| Crystal | Space group | System | Functional | Remark | Result | measured |
|---|---|---|---|---|---|---|
| Ca2O2BrCl | C2/m | - | HSE06+D3(BJ) | - | K0 32 GPa | - |
| B3 MgSe | - | - | rSCAN | - | computed lowest direct bandgap 3.284 eV | band gap 4.05 eV (zinc blende, 300 K) |
| MoN | P6_3/mmc | +1% uniaxial strain along [0001] | rev-vdW-DF2 | - | computed bandgap energy 0.00 eV | unstrained MoN (phase not stated): band gap 0 eV (a metal, no gap) |
| Sc2CoIn | P4/mmm | -0.5% biaxial strain in the (100) plane | DFT-PBEsol | without LO-TO splitting | highest phonon wavenumber at q = 0 (without LO–TO splitting) 261 cm^-1 | - |
| ScHgZnAl | F-43m | - | DFT-r2SCAN | without LO-TO splitting | highest phonon wavenumber at q = 0 (without LO–TO splitting) 197 cm^-1 | - |
| Mn2SnS4 | Cmmm | +0.75% shear strain between [010] and [100] | AM05 | - | magnetic moment per atom 0.00 μB/atom | - |
| HfO2 | Pca2_1 | +2.4% shear strain between [100] and [010] | DFT-PBEsol | - | strain energy per atom 2.659 meV per atom; shear stress τ 3.217 GPa | - |
| Ti2TaW5 | C2/m | +3% biaxial strain in the (001) plane | DFT-r2SCAN | - | volume 16.6 Å^3/atom | - |
| ScAu2Cd | Fm-3m | - | DFT-r2SCAN | - | computed bandgap energy 0.00 eV | - |
| Al3NP2 | P3m1 | -2% biaxial strain in the (0001) plane | DFT-HSE06 | - | computed lowest direct bandgap 0.757 eV; strain energy per atom 9.391 meV per atom; average in-plane stress (σxx + σyy)/2 (tensile > 0) -4.580 GPa | - |
| L12 TiCo3 | - | -2.4% biaxial strain in the (111) plane | DFT-PBEsol | - | mean density of states in a window of roughly ±0.2 eV centred on EF 1.308 states/eV per atom; average vF 2.458 10⁵ m/s; spin polarization around the Fermi energy -13.13 %; maximum local spin moment 0.124 μ_B | - |
| Sb2Te3 | C2/m | - | r2SCAN+D3(BJ) | - | volume 33.3 Å^3/atom | Sb2Te3 (R-3m): volume 31.24 Å³/atom (diffraction) |
| Ba4SSe3 | Cmmm | +1.2% biaxial strain in the (100) plane | DFT-r2SCAN | without LO-TO splitting | highest phonon wavenumber at q = 0 (without LO–TO splitting) 175 cm^-1 | - |
| InAlSb2 | Pmn2_1 | - | DFT-PBEsol | without LO-TO splitting | highest phonon wavenumber at q = 0 (without LO–TO splitting) 304 cm^-1 | - |
| TiIr7 | Fm-3m | +1% biaxial strain in the (001) plane | GFN1-xTB (tight binding) | - | volume 15.1 Å^3/atom | - |
| InAl4SbAs4 | Imm2 | +1.5% biaxial strain in the (001) plane, other dimensions held | DFT-PBEsol | doubtful | average high-frequency dielectric constant 11.36; direction-averaged n(0) 3.370 | - |
| TiCrSe2 | P-31m | - | DFT (LDA) | - | magnetic moment per atom 0.39 μB/atom | - |
| RuCuAl2 | Fm-3m | - | DFT-PBEsol | - | ρ(300 K) 10.2 micro-ohm cm | - |
| Ca2MgPAs | Cmc2_1 | - | DFT-r2SCAN | - | hole conductivity effective mass (directional harmonic mean) 1.224 m_e | - |
| Co4HfV3 | Im-3m | - | PET-OMat-S (machine-learned potential) | - | S-wave velocity of the polycrystalline material 2.783 km s⁻¹; Debye temperature ΘD from the average sound velocity 393.5 K | - |
| BiGaSO6 | P312 | - | DFT-r2SCAN | without LO-TO splitting | highest phonon wavenumber at q = 0 (without LO–TO splitting) 755 cm^-1 | - |
| CsCaP | P4/nmm | - | DFT-PBEsol | - | electron band mass 0.52 m_e | - |
| CrB-type YGe | - | -0.8% biaxial strain in the (001) plane | HSEsol | - | lowest zone-center optical phonon frequency (negative if imaginary) 117.7 cm^-1 | - |
| KAu2PSe4 | I222 | - | evGW0@r2SCAN | - | computed lowest direct bandgap 2.671 eV | - |
| La4Ga2SiGe5 | C2 | - | DFT-r2SCAN | - | volume 23.5 Å^3/atom | - |
| SrPtBi2 | Cmmm | - | HISS | - | mean density of states in a window of roughly ±0.2 eV centred on EF 0.138 states/eV per atom; modulus of rigidity (Hill average) 20.03 GPa; E_VRH 53.50 GPa; Hill-averaged Poisson ratio 0.336; polycrystalline longitudinal elastic wave velocity vl 2.863 km s⁻¹; S-wave velocity of the polycrystalline material 1.423 km s⁻¹ | - |
| MgZrIrNi | F-43m | - | r2SCAN-L | - | formation enthalpy -0.59 eV atom⁻¹ | - |
| Co2HfSi2 | I4/mmm | +2.4% shear strain between [100] and [001] | DFT-r2SCAN | - | mean density of states in a window of roughly ±0.2 eV centred on EF 0.429 states/eV per atom; strain energy per atom 2.957 meV per atom; shear stress τ 3.039 GPa | - |
| Mn3GaN | P4/mmm | - | PBEsol+DMFT | not the ground state | largest screened d-shell local moment in the paramagnetic phase 1.323 μ_B; largest instantaneous d-shell moment m_inst 2.349 μ_B; ratio of the quasiparticle effective mass to the band mass 3.268 | - |
| BaAu2Ga | R-3m | on the lattice of BaCu2Ga | SCAN | - | mean density of states in a window of roughly ±0.2 eV centred on EF 0.405 states/eV per atom; average vF 7.863 10⁵ m/s | - |
| ZrIrAgIn | F-43m | on the lattice of ZrIrCuIn | DFT-r2SCAN | - | mean density of states in a window of roughly ±0.2 eV centred on EF 0.656 states/eV per atom; average vF 4.017 10⁵ m/s | - |
| YZr2 | R-3m | - | optB86b-vdW | - | formation enthalpy 0.10 eV atom⁻¹ | - |